First-principles data

crystal	symmetry	system	experiment	method	remark	cell volume per atom [Å^3/atom]
monoclinic Fe3CoMn3	Cm	+1% biaxial strain in the (100) plane	-	DFT-r2SCAN	doubtful	10.2
orthorhombic titanium monosilicide	Cmmm	+0.8% uniaxial strain along [001]	-	DFT (LDA)	-	13.8
orthorhombic copper	Cmcm	-	Cu (Fm-3m): volume 11.83 Å³/atom (diffraction)	GFN1-xTB (tight binding)	-	14.7
cubic Ag6AsPO8	P23	-	-	MACE-MPA-0 (machine-learned potential)	-	14.8
ZrSiO4	F-43m	-	ZrSiO4 (I41/amd): volume 10.99 Å³/atom (diffraction)	PET-OMat-S (machine-learned potential)	-	23.8
orthorhombic HfMnO2S2	Cmmm	at 16 GPa	-	PET-OMat-S (machine-learned potential)	-	14.3
tetragonal IrNiCu4Ga4	P4mm	-	-	SevenNet-0 (machine-learned potential)	doubtful: it relaxed to a cell whose proportions differ from the given one's by over 8%	13.4
orthorhombic In2GaP3	Imm2	-2.4% uniaxial strain along [001]	-	DFT (LDA)	-	22.9
smithsonite (zinc carbonate)	R-3c	+1.5% biaxial strain in the (10-10) plane	unstrained ZnCO3 (R-3c): volume 9.39 Å³/atom (diffraction)	DFT-PBEsol	-	9.5
rhombohedral TaMo3N4	R-3m	-	-	r²SCAN+rVV10	-	10.3
monoclinic Nb2WMo	P2/m	-3.6% biaxial strain in the (100) plane	-	PET-OMat-S (machine-learned potential)	-	16.6
monoclinic NbTi5C2N2	C2	-	-	DFT-r2SCAN	-	11.8
MnNiP	P-62m	+1.6% biaxial strain in the (0001) plane	-	DFT-PBE	-	11.6
monoclinic InGaAlN3	Cm	-	-	PET-OMAD-S (machine-learned potential)	-	12.4
rhombohedral LuYPCl	R3m	-	-	DFT-PBEsol	-	21.2
tetragonal Si5CGe4	I-4m2	+2% biaxial strain in the (001) plane	-	DFT-PBE	-	19.7
cubic gold	Fm-3m	-	volume 16.88 Å³/atom (293 K, diffraction)	DFT-r2SCAN	-	17.6
trigonal rubidium hexafluorostannate	P-3m1	-	-	CHGNet 0.3.0 (machine-learned potential)	-	18.5
beta-strontium disilicide	-	+3% biaxial strain in the (110) plane	unstrained SrSi2 (I41/amd): volume 22.63 Å³/atom (diffraction)	PET-OMat-S (machine-learned potential)	-	24.0
cubic perovskite potassium tantalate	-	+3% uniaxial strain along [110]	unstrained KTaO3 (Pm-3m): volume 12.69 Å³/atom (298 K, diffraction)	DFT-PBEsol	-	12.9
Zn2In2O5	P63/mmc	+1% biaxial strain in the (0001) plane	-	PBEsol+D3	-	13.1
orthorhombic SnSiO4	Cmmm	-1.5% biaxial strain in the (001) plane	-	PW91	-	10.0
Li2BaTa2O7	I4/mmm	-1.5% uniaxial strain along [110]	-	DFT-r2SCAN	-	12.0
triclinic Cs2LaV2O7	P-1	-	-	PBE+U	-	16.0